First-principles data

* CdSbS₂Br (C2/m, no. 12): PBEsol average high-frequency dielectric constant 9.130, orientationally averaged refractive index in the long-wavelength limit 3.022
* MgZn₃O₄ (Cmmm, no. 65), -3.6% uniaxial strain along [100], other dimensions held: HSE06 computed bandgap energy 3.34 eV [measured: Mg0.25Zn0.75O (alloy, wurtzite, P63mc): band gap = 3.8 eV (film, 300 K, optical absorption)]